Compound  Symmetry  Case  experiment  Method  Remark  Result
Ni3RhGe4  #6  v_Ge^{×} (site 1 of 4), vs. pure elements, 32 atoms/cell  -  rev-vdW-DF2  doubtful: it includes the strain energy of another functional's geometry  defect formation energy 2.4 eV
PtIr3(110) surface  #123  thickness t = 7.7 Å  -  SG4  -  density of states within about 0.2 eV of the Fermi level 1.315 states/eV per atom
KRb4F5(110) surface  #87  thickness t = 12.4 Å  -  HISS  -  calculated band gap 7.2 eV
MgZn2S2Se  Imm2  (100) surface, 7.8 Å film  -  HSE  -  ionization energy 6.6 eV
GaZnAgTe3(010) surface  #8  thickness t = 6.5 Å  -  HSE  -  mean distance to the nearest neighbour 2.610 Å; distance between the film's outermost nuclei 4.998 Å; shortest distance between two atoms 2.535 Å
ZnGeSbAs  #24  -  -  HSE  -  calculated band gap 0.5 eV
Li2SiO3  #36  Li_Si^{×}, 36-atom supercell  -  LDA  -  net spin moment of the cell 3 μB; largest spin moment on one atom 1.144 μB
TlBC4N4  C2/c  Si substituting for C, 1 in 16  -  optB88-vdW  doubtful: it includes the strain energy of another functional's geometry  substitution energy 1.9 eV
AgH4WNS4  I-4  -  a = 7.971, c = 5.839 Å (powder diffraction)  r2SCAN+D3(BJ)  -  lattice constant a 7.886 Å; lattice constant c 5.829 Å
TaNO  #109  v_Ta^{×}, 30-atom supercell  undoped TaNO (P21/c): band gap = 2.4 eV (powder, diffuse reflectance)  GW (G₀W₀@r2SCAN)  -  calculated widest gap near the Fermi level 1.553 eV; calculated gap between filled and empty levels 1.553 eV
Al3Ni2Ru(101) surface  #123  thickness t = 11.2 Å  -  BLYP  -  density of states within about 0.2 eV of the Fermi level 0.548 states/eV per atom
GaInLa3  #69  -  -  GGA-PBEsol  -  energy of formation -0.5 eV/atom
Al2Pd2Ti3  #166  Al_Ti^{×} (next to 6 Al, 4 Pd and 4 Ti), vs. pure elements, 28 atoms/cell  -  LDA  doubtful: it includes the strain energy of another functional's geometry  defect formation energy -0.7 eV
fluorite-type Sn2Pt  #225  Al_Pt, 1 out of 8  -  SCAN  doubtful: it includes the strain energy of another functional's geometry  substitution energy 2.6 eV
AlB2-type YSi2  -  Mg_Y, 1 out of 8  -  PET-MAD-S 1.6 (machine-learned potential)  -  substitution energy 2.6 eV
ZnCd5SeTe5  #8  P_Te (site 1 of 5), 1 out of 15  -  GGA-PBEsol  -  substitution energy 1.2 eV